First-principles data

NiPtRu<sub>2</sub>Si<sub>4</sub> (space group Pm, #6) by MACE-MPA-0 (machine-learned potential) → G<sub>H</sub> 91.13 GPa, VRH-averaged elastic modulus E 235.4 GPa
wurtzite gallium(III) antimonide (space group P6<sub>3</sub>mc, #186) by DFT (PBE) → atomic volume 30.0 Å³ per atom
antifluorite disodium selenide (space group Fm-3m, #225), +2% biaxial strain parallel to (110) by GW (G0W0 from PBE) → calculated E<sub>g</sub>^dir 3.377 eV
ZrMn<sub>2</sub>O<sub>4</sub> (space group P4<sub>3</sub>22, #95) by PBE+U → magnetic moment 0.00 μ_B/atom
BiSbTe<sub>3</sub> (space group R3m, #160) by PBE+D3(BJ) → atomic volume 32.5 Å³ per atom
mullite-type Al<sub>4</sub>Bi<sub>2</sub>O<sub>9</sub> by r2SCAN0+D4 → calculated E<sub>g</sub>^dir 5.077 eV
ordered Ta<sub>0.5</sub>Nb<sub>0.5</sub>P (space group P3m1, #156) by DFT (PBE) → atomic volume 19.6 Å³ per atom
lead zirconate titanate 50/50 (space group R3m, #160), uniaxial strain ∥ [0001]: -3% by GLLB-SC → calculated electronic band gap 4.36 eV
Al<sub>3</sub>NiRhIr (space group P4mm, #99) by PET-OMat-S (machine-learned potential) (remark: without LO-TO splitting) → highest optical phonon frequency at Γ 393 cm^-1
C14 Cr<sub>2</sub>Ti (space group P6<sub>3</sub>/mmc, #194) by LAK → calculated electronic band gap 0.00 eV
h-BN (space group P63/mmc) by DFT-LDA → bulk modulus K 139 GPa [experiment: bulk modulus = 36.7 GPa (h-BN)]
monoclinic caustic soda by DFT (PBEsol) → calculated E<sub>g</sub>^dir 2.961 eV
InAsS2 (space group P-6m2) by rVV10 → calculated electronic band gap 0.00 eV
MnNa<sub>5</sub>O<sub>5</sub> (space group C2/c, #15), moments aligned ferromagnetically by DFT (PBEsol) → magnetic moment 0.18 μ_B/atom
ordered Cd<sub>0.5</sub>Zn<sub>0.5</sub>Te (space group P3m1, #156) by DFT (PBE) → unit cell dimension a 4.509 Å, c-axis length 7.458 Å, crystallographic density D<sub>x</sub> 5.475 g cm⁻³, mean distance to the closest neighbouring atom 2.729 Å
HgRh<sub>2</sub>Ag<sub>4</sub>Si (space group R3m, #160) by optB88-vdW → calculated electronic band gap 0.00 eV
RuSi<sub>2</sub> (space group Fm-3m, #225) by DFT-LDA → density of electronic states g(E) within roughly 0.2 eV on either side of the Fermi level 0.737 states/eV per atom, Fermi velocity averaged over the Fermi surface 5.629 10⁵ m/s
Ti<sub>2</sub>PbSrO<sub>6</sub> (space group Pmm2, #25) by AM05+U (remark: doubtful) → conduction-band effective mass 0.72 m_e
Al<sub>2</sub>Mo<sub>4</sub>CO (space group P-3m1, #164) by DFT (PBEsol) → atomic volume 12.8 Å³ per atom
GeSi<sub>2</sub>C<sub>2</sub>Sn (space group Cm, #8) by PET-OMAD-S (machine-learned potential) → atomic volume 15.0 Å³ per atom
ordered NbAs<sub>0.125</sub>P<sub>0.875</sub> (space group C2, #5), uniaxial strain ∥ [100]: +1% by MACE-MPA-0 (machine-learned potential) → ΔE vs. the undeformed cell 1.612 meV per atom, uniaxial stress (tension positive) 3.249 GPa
Zn<sub>3</sub>STe<sub>2</sub> (space group Cm, #8), -3% biaxial strain parallel to (010) by DFT (PBE) → ΔE vs. the undeformed cell 15.89 meV per atom, average in-plane stress (tensile positive) -3.126 GPa
titanium monosilicide (space group Cmmm, #65) by WC → density of electronic states g(E) within roughly 0.2 eV on either side of the Fermi level 0.586 states/eV per atom, Fermi velocity averaged over the Fermi surface 4.361 10⁵ m/s
rock-salt BaSe (space group Fm-3m), +1.6% biaxial strain in the (001) plane by HSE06 hybrid DFT → calculated electronic band gap 2.93 eV [experiment: unstrained BaSe (Fm-3m): band gap = 3.58 eV]
PbTiSrBaO<sub>6</sub> (space group Pmm2, #25), +0.8% biaxial strain parallel to (001) by r2SCAN meta-GGA → unit cell dimension a 5.785 Å, cell length b 5.820 Å, c-axis length 4.221 Å, crystallographic density D<sub>x</sub> 6.731 g cm⁻³, mean distance to the closest neighbouring atom 2.118 Å, shortest center-to-vertex distance in the Ba coordination polyhedron 2.859 Å
ordered PbS<sub>0.2</sub>Te<sub>0.8</sub> (space group I4/mmm, #139) by HSE03 → calculated E<sub>g</sub>^dir 0.555 eV
iron(III) phosphate-II, moments aligned ferromagnetically by rSCAN → magnetic moment 0.83 μ_B/atom
MgCdZnS3 (space group P3m1) by DFT (PBEsol) → atomic volume 17.7 Å³ per atom
ordered Si<sub>0.5</sub>Ge<sub>0.5</sub> (space group P6<sub>3</sub>/mmc, #194) by SCAN → bulk modulus K 83 GPa
FeAgK<sub>2</sub>F<sub>6</sub> (space group Fm-3m, #225), uniaxial strain ∥ [111]: +2% by LDA+U (remark: not the ground state) → magnetic moment 0.50 μ_B/atom
CrS (space group P63/mmc) by DFT (PBEsol) (remark: not the ground state) → crystallographic density D<sub>x</sub> 5.226 g cm⁻³, mean distance to the closest neighbouring atom 2.373 Å, unit cell dimension a 3.350 Å, c-axis length 5.496 Å, average nearest-neighbor distance at the 6-coordinate S site 2.373 Å [experiment: density = 4.85 g/cm³ (hexagonal), a = 3.455, c = 5.766 Å (NiAs type)]
MoZr<sub>2</sub>HfC<sub>2</sub>N<sub>2</sub> (space group Cm, #8) by DFT (PBEsol) → atomic volume 12.1 Å³ per atom